Computed values

| formula | symmetry | case | theory | remark | result | measured |
|---|---|---|---|---|---|---|
| VZrN2 | P4/mmm | - | PBEsol | without LO-TO splitting | highest Γ-point phonon frequency 585 cm^-1 | - |
| ScInAl2N4 | P3m1 | -2% biaxial strain in the (10-10) plane | GW (G0W0@PBE) | - | calculated band-gap energy 2.57 eV | - |
| FeNi3Si4 | R3 | - | PBE | - | cell volume per atom 11.3 A^3/atom | - |
| Hf2GeSiO8 | I-4m2 | on the lattice of Hf2SnSiO8 | r2SCAN | - | average electron effective mass 0.55 mₑ | - |
| NiTaSi | F-43m | - | revPBE | - | density of states N(E) averaged over approximately EF ± 0.2 eV 0.712 states/eV per atom; mean carrier speed at the Fermi energy 3.888 10⁵ m/s | - |
| CsLiWO4 (caesium lithium tungstate) | F-43m | - | AM05 | - | formation energy from the elements -2.35 eV per atom | - |
| VFeO3 | R3c | -3% biaxial strain in the (0001) plane | PBEsol | doubtful | magnetic moment 0.26 Bohr magnetons per atom | unstrained VFeO3 (phase not stated): saturation moment per atom = 0.03 μB (4.2 K, at 11 kG, weak net moment, vibrating coil magnetometer) |
| Ga2TiScO6 | R3 | - | SevenNet-l3i5 (machine-learned potential) | - | lowest q = 0 optical phonon frequency ν_opt (minus sign if imaginary) 128.0 cm^-1 | - |
| Al2NP | P3m1 | -2.25% biaxial strain in the (10-10) plane | MACE-MPA-0 (machine-learned potential) | - | lowest q = 0 optical phonon frequency ν_opt (minus sign if imaginary) 159.1 cm^-1 | - |
| GaIr3 | Pm-3m | - | rev-vdW-DF2 | - | cell volume per atom 14.4 A^3/atom | - |
| NbZnLaSrO6 | F-43m | - | MACE-MPA-0+D3(BJ) (machine-learned potential) | without LO-TO splitting | highest Γ-point phonon frequency 837 cm^-1 | - |
| ordered Hf0.5Zr0.5Ge0.5Si0.5O4 | I-4 | - | PBE | - | calculated minimum vertical band gap 4.195 eV | - |
| NbZr2O6 | P-3m1 | - | MACE-MPA-0 (machine-learned potential) | - | cell volume per atom 11.1 A^3/atom | - |
| Pb4SSe3 | P4/mmm | - | r2SCAN | without LO-TO splitting | highest Γ-point phonon frequency 174 cm^-1 | - |
| ordered Zr0.25Ti0.75WSi2 | Pm | - | MACE-MPA-0 (machine-learned potential) | doubtful: it relaxed to a cell whose proportions differ from the given one's by over 8% | formation energy from the elements -0.39 eV per atom | - |
| ordered In0.75Ga0.25Te0.5Se0.5 | P3m1 | - | PBE+D3(BJ) | without LO-TO splitting | highest Γ-point phonon frequency 245 cm^-1 | - |
| HgZn2S3 | P3m1 | - | MACE-MPA-0 (machine-learned potential) | - | bulk modulus 60 GPa | - |
| TiW3Se5Te3 | P3m1 | - | LDA | - | calculated band-gap energy 0.00 eV | - |
| CdS (cadmium(II) sulfide) | P63mc | +3.6% shear strain between [11-20] and [1-100] | LDA | - | hole conductivity effective mass (directional harmonic mean) 0.235 mₑ | unstrained CdS (wurtzite, zincblende): hole mass = 0.8 m_e (300 K) |
| Cs2O (cesium monoxide) | R-3m | -3% uniaxial strain along [1-100] | mBJ | - | calculated band-gap energy 2.85 eV | unstrained Cs2O (R-3m): band gap = 2.0 eV (approximate) |
| Ge3Si3N8 | P3 | +3% biaxial strain in the (11-20) plane, other dimensions held | PBEsol | - | calculated band-gap energy 2.66 eV | - |
| cubic strontium titanium oxide | Pm-3m | +0.75% biaxial strain in the (001) plane | rigid-ion Morse (force field) | - | strain energy 1.061 meV atom⁻¹; mean in-plane normal stress in the tension-positive convention 1.855 GPa | - |
| InP (indium(III) phosphide) | R-3m | at 12 GPa | GLLB-SC | - | hole conductivity effective mass (directional harmonic mean) 0.253 mₑ | InP (zincblende, F-43m) at ambient pressure: hole mass = 0.6 m_e |
| ordered WGe0.5Si0.5O4 | P3m1 | - | r2SCAN | doubtful | density of states N(E) averaged over approximately EF ± 0.4 eV 0.241 states/eV per atom | - |
| Hf3Se5S | - | sheet | HSE06@PBE | - | electron affinity (EA) 4.58 eV | - |
| Pd3Pt3Fe2 | P4mm | - | EAM (force field) | - | cell volume per atom 13.9 A^3/atom | - |
| CuAl | R-3m | -0.5% biaxial strain in the (10-10) plane | LDA | - | calculated band-gap energy 0.00 eV | unstrained CuAl (C2/m): band gap = 0 eV (metallic, no gap) |
| ScBi3O6 | P3m1 | - | r2SCAN | - | average electron effective mass 0.61 mₑ | - |
| ordered Ge0.25Si0.75O2 | Cmmm | -3% biaxial strain in the (010) plane | PET-MAD-S 1.6 (machine-learned potential) | - | strain energy 41.06 meV atom⁻¹; mean in-plane normal stress in the tension-positive convention -28.70 GPa | - |
| ordered Mg0.25Zn0.75O | P-43m | +1.5% uniaxial strain along [001] | HSE06 | - | calculated minimum vertical band gap 2.903 eV | Mg0.25Zn0.75O (alloy, wurtzite, P63mc): band gap = 3.8 eV (film, 300 K, optical absorption) |
| V3BiO4F6 | I4/mmm | - | PBE+U | - | cell volume per atom 10.3 A^3/atom | - |
| NiPS4 | - | sheet | SevenNet-0 (machine-learned potential) | - | formation energy from the elements -0.20 eV per atom | - |